Simulation summary

Crystal & Symmetry & Case & Method & Remark & Result & experiment \\
\hline
Ca3Ni4In4 & I-43m & (001) surface, 3.8 Å film & PET-OMat-S (machine-learned potential) & - & specific surface energy 1.0 J m⁻² & - \\
alpha-Cu3V2O8 & P-1 & Mn substituting for Cu (4-fold site), 1 in 6 & HSE06 & doubtful: it includes the strain energy of another functional's geometry & ΔE_sub -1.6 eV & - \\
Fe-Ni compound Fe₁₅Ni & Pm3̄m, No. 221 & - & r²SCAN & - & lattice parameter a 5.716 Å & - \\
zirconium titanium vanadium nitride ZrTi₂VN₄ & F222, No. 22 & neutral Ti antisite on the vanadium site (Ti_{V}), 32-atom cell & r²SCAN & - & D(E) averaged from about 0.4 eV below to about 0.4 eV above E_F 0.389 states/eV per atom; spin polarization P close to the Fermi level 6.33 %; total magnetic moment per cell 1.621 Bohr magnetons; largest local spin magnetic moment μ_spin 1.811 Bohr magnetons & - \\
CBiO₃ & - & neutral vacant C site (VC) in a sheet, 40-atom cell & r2SCAN+D4 & doubtful & work function φ 5.1 eV & - \\
Ir₄SbAs₃S₄ & R3, No. 146 & - & GGA-PBEsol & - & mean atomic volume 17 A^3/atom & - \\
L12 SnNi₃ & - & neutral Sn antisite on the Ni site (SnNi), 32-atom cell, Sn-rich & LDA & doubtful: it includes the strain energy of another functional's geometry & formation energy E_f 1.3 eV & - \\
BaAu2SiSe4 & I222 & Sb substituting for Si, 1 in 4 & r²SCAN & doubtful: a missing or small moment may come from starting with too little spin, or none & ΔE_sub 1.8 eV & - \\
Sc₂CdMg₃Li₂Te₈ & C2, No. 5 & - & LDA & doubtful: it includes the strain energy of another functional's geometry & energy of mixing ΔE_mix (reference states: LiCd₂ScTe₄ and LiMg₂ScTe₄, both in space group I4̄2m) 0.077 meV/atom & - \\
Ag-Al compound Ag₂Al₇ & P3̄1m, No. 162 & (112̄0) face, 5.1 Å film & r²SCAN & - & average nearest-neighbour interatomic distance 2.591 Å; vertical distance between the film's topmost and bottommost nuclei 3.628 Å; minimum atomic pair distance r_min 2.554 Å & - \\
yttrium scandium antimonide Y₅ScSb₆ & C2/m, No. 12 & neutral vacant Y site (VY) (site 1 of 3), 36-atom cell, from the pure elements & vdW-DF2 & doubtful: it includes the strain energy of another functional's geometry & formation energy E_f 3.7 eV & - \\
Na₃TeF & Pm3̄m, No. 221 & S substitutional on Te (STe), 1 in 8 & r²SCAN & - & lattice parameter a 4.627 Å; ⟨d⟩ from the doped site to its 12 NNs 3.194 Å; per-atom volume change ΔV/V_0 -2.110 % & - \\
K2NiF6 & Fm-3m & (110) surface, 11.4 Å film & r2SCAN+rVV10 & - & electron affinity χ 6.4 eV & - \\
Cu2ZnSnSeTe3 & Cm & neutral Cu vacancy, 32-atom cell, from the pure elements & PET-MAD-S 1.6 (machine-learned potential) & - & formation energy E_f 0.3 eV & - \\
Mo2S2SeTe & C2/m & sheet, 2 layers & r2SCAN+D3(BJ) & - & energy of cleavage 0.5 J m⁻² & - \\
niobium platinum silicide NbPtSi & Pnma, No. 62 & (110) face, 4.9 Å film & MACE-MPA-0 (machine-learned potential) & - & specific surface energy 1.9 J m⁻² & - \\
cesium rubidium palladium selenide CsRbPdSe₂ & Imm2, No. 44 & - & DD-r2SCANH & - & computed largest gap near E_F 2.231 eV; computed energy of the lowest unoccupied state relative to the highest occupied state 2.231 eV & - \\
BiAt & C2/m, No. 12 & Sb substitutional on Bi (SbBi) (3-fold site), 1 in 12 & rVV10 & - & ΔE_sub 0.0 eV & - \\
zinc-blende AlP & - & Br substitutional on P (BrP), 6.25% Br & r2SCAN+D3(BJ) & doubtful & total magnetic moment per cell 0.146 Bohr magnetons; largest local spin magnetic moment μ_spin 0.007 Bohr magnetons & - \\
rubidium zinc arsenide RbZn₄As₃ & P4/mmm, No. 123 & neutral vacant Rb site (VRb), 32-atom cell & r²SCAN & - & computed largest gap near E_F 0.299 eV; computed energy of the lowest unoccupied state relative to the highest occupied state 0.000 eV & undoped RbZn4As3 (P4/mmm): band gap = 0.58 eV (polycrystal, Arrhenius fit of intrinsic resistivity above 595 K) \\
pyrite-type PtN₂ & - & Be substitutional on N (BeN), 1 in 16 & r²SCAN & doubtful & computed largest gap near E_F 0.478 eV & - \\
BaAg4Sb2 & P42/mnm & - & PET-OMAD-S (machine-learned potential) & - & VRH shear modulus G 16.08 GPa; Young's modulus (Voigt–Reuss–Hill average) 44.40 GPa; C11 69.79 GPa; C12 60.41 GPa; C13 50.06 GPa; C33 102.2 GPa & - \\
titanium vanadium nitride Ti₃VN₄ & Pm3̄m, No. 221 & - & SCAN & - & mean atomic volume 9 A^3/atom & - \\
Y₈Sb₃PTe₄ & R3̄m, No. 166 & Bi substitutional on Sb (BiSb), 1 in 6 & BEEF-vdW & - & D(E) averaged from about 0.4 eV below to about 0.4 eV above E_F 0.416 states/eV per atom & - \\
Tl₃ClBr₂ & Immm, No. 71 & (010) face, 13.0 Å film & r2SCAN+rVV10 & - & electron affinity χ 2.5 eV & - \\
Ag4Sn & I4/m & - & PET-OMat-S (machine-learned potential) & - & VRH shear modulus G 15.15 GPa; Young's modulus (Voigt–Reuss–Hill average) 42.70 GPa; C11 93.89 GPa; C12 64.02 GPa; C13 75.23 GPa; C33 85.70 GPa & - \\
LiO₂Cl & P4₂/ncm, No. 138 & 2D form, 1 layer & HSE06+D3 & - & computed minimum direct energy gap 5.446 eV & - \\
hcp Ag & P6₃/mmc, No. 194 & (101̄1) face, 6.6 Å film & BLYP & - & work function φ 4.0 eV & Ag (Fm-3m): work function = 4.7 eV (photoelectric) \\
strontium lanthanum copper selenide SrLaCuSe₃ & P2₁/m, No. 11 & - & GGA-PBEsol & - & computed minimum direct energy gap 0.593 eV & - \\
Rb2ZrBr6 & I4/m & Ba substituting for Rb, 1 in 8 & TASK & - & computed largest gap near E_F 3.555 eV; computed energy of the lowest unoccupied state relative to the highest occupied state 0.000 eV & - \\
Sr-Ga compound Sr₂Ga₃ & Fdd2, No. 43 & Ge substitutional on Ga (GeGa) (10-fold site), 1 in 18 & GGA-PBEsol & - & D(E) averaged from about 0.4 eV below to about 0.4 eV above E_F 0.514 states/eV per atom & - \\
HfNi2Si2 & I4/mmm & Pd substituting for Si, 5.56% Pd & r²SCAN & - & D(E) averaged from about 0.4 eV below to about 0.4 eV above E_F 0.557 states/eV per atom & - \\